GGA-PBEsol predicts that K2PdC2 in P-3m1 (-2.25% biaxial strain in the (10-10) plane) (remark: without LO-TO splitting) has a highest-frequency Γ mode without LO–TO splitting of 1891 cm⁻¹. In experiments on unstrained K2PdC2 (P-3m1), the highest zone-centre phonon is 1850 cm⁻¹ (powder, Raman). GGA-PBEsol predicts that O3-type FeNaO2 (remark: not the ground state) has a Fermi-surface average of v_F of 1.053 10⁵ m/s, an electron spin polarization in an energy window around E_F of 7.03 % and a relative total energy (P41212 phase taken as zero) of -27.72 meV per atom. r2SCAN meta-GGA gives In2BiLaO6 in R32, rhombohedral a cell volume per atom of 14.0 Å³/atom. HSE06@PBE predicts that ZnCd2Br6 in P-3m1, trigonal has a calculated lowest direct bandgap of 3.873 eV. MACE-MPA-0 (machine-learned potential) gives PtSTe in P-6m2, hexagonal (remark: doubtful: it includes the strain energy of another functional's geometry) a formation enthalpy of 0.08 eV atom⁻¹. GGA-PBE predicts that W2Ta3C5 in Immm, orthorhombic (ε_biax = +0.5% in the (001) plane) has a cell length a of 3.143 Å, a lattice parameter b of 4.456 Å, a c-axis lattice parameter of 15.68 Å, a density of 14.68 g/cm3, a mean distance to the closest neighbouring atom of 2.211 Å and a minimum distance from W to its nearest neighbors of 2.202 Å. GGA-PBE predicts that cubic perovskite HfPbO3 (at a pressure of 3 GPa) has a cell volume per atom of 14.0 Å³/atom. When HfPbO3 (Pbam) at ambient pressure is measured, the volume is 14.10 Å³/atom (100 K, diffraction). GGA-PBE gives B2 ScMg ([110] axis strained uniaxially by +0.8%) a calculated band-gap energy of 0.00 eV. GGA-PBEsol gives wurtzite BeTe in P6_3mc, hexagonal (+1.5% [11-20] uniaxial strain, lateral dimensions fixed) a lowest zone-centre optic mode frequency (negative when imaginary) of 65.38 cm⁻¹ and a mean electronic dielectric constant ε_∞ of 7.461. When unstrained BeTe (F-43m) is measured, the electronic permittivity is 6.9. HSE06@PBE predicts that ordered Hf0.5Zr0.5SnSe4 in C2, monoclinic (remark: doubtful: the step to a band edge, which was taken from another method's bands, may not hold here) has a calculated lowest direct bandgap of 1.740 eV. GFN1-xTB (tight binding) predicts that a sheet of MoSSe (biaxial strain ε_∥ = -1%) has a ΔE vs. the undeformed cell of 2.008 meV per atom and a mean in-plane stress (σ_xx + σ_yy)/2 (negative in compression) of -1.034 N/m. GGA-PBE gives OsSb2 in Pnnm, orthorhombic a lowest zone-centre optic mode frequency (negative when imaginary) of 91.65 cm⁻¹.